DFT results

With r2SCAN+U, we obtain for CrV3O8 [Cm] a volume per atom of 9.9 Å³ per atom. Calculations on SrLu$_2$HfO$_6$ [R3, no. 146] with r²SCAN yield a volume per atom of 13.8 Å³ per atom. With r²SCAN, we obtain for MgRuRhSb [P4/nmm, no. 129] a volume per atom of 15.4 Å³ per atom. With r2SCAN+rVV10, we obtain for GdAc$_2$O$_4$Cl [P4/mmm, no. 123] a volume per atom of 19.3 Å³ per atom. Calculations on KCuS [Pnma, no. 62] with r2SCAN+rVV10 yield a volume per atom of 28.4 Å³ per atom. With HSE06, we obtain for CaY2O4 [Fd-3m] a volume per atom of 15.7 Å³ per atom. Calculations on Mn$_4$P$_2$S [I$\bar{4}$m2, no. 119] with r2SCAN+rVV10 yield a volume per atom of 18.9 Å³ per atom. With r²SCAN, we obtain for Y$_2$Co$_9$Ni$_8$ [R$\bar{3}$m, no. 166] a volume per atom of 12.4 Å³ per atom. Calculations on AgHgSBr [Pmc2$_1$, no. 26] with r²SCAN yield a volume per atom of 27.4 Å³ per atom. Experiment gives AgHgSBr (Pmma) a volume of 26.49 Å³/atom (diffraction). Calculations on Cu$_2$CoF$_9$ [P$\bar{3}$m1, no. 164] with r2SCAN+U yield a volume per atom of 13.2 Å³ per atom. With r²SCAN, we obtain for Hf$_3$Ni$_2$PtSn$_3$ [Imm2, no. 44] a volume per atom of 19.6 Å³ per atom. With PBE, we obtain for Na$_4$TaO$_4$Cl [C2/c, no. 15] a volume per atom of 15.6 Å³ per atom. Calculations on CrO$_3$ (chromium trioxide) [R3, no. 146] with r2SCAN+rVV10 yield a volume per atom of 15.0 Å³ per atom. In experiments on CrO3 (Ama2), the volume is 14.71 Å³/atom (diffraction). Calculations on YMn4B4 [P42/nmc] with r²SCAN yield a volume per atom of 10.7 Å³ per atom. With PBE, we obtain for LiCu$_3$ZrS$_4$ [P$\bar{4}$3m, no. 215] a volume per atom of 19.9 Å³ per atom. With r2SCAN+rVV10, we obtain for SrAuCl [Pnma] a volume per atom of 26.5 Å³ per atom.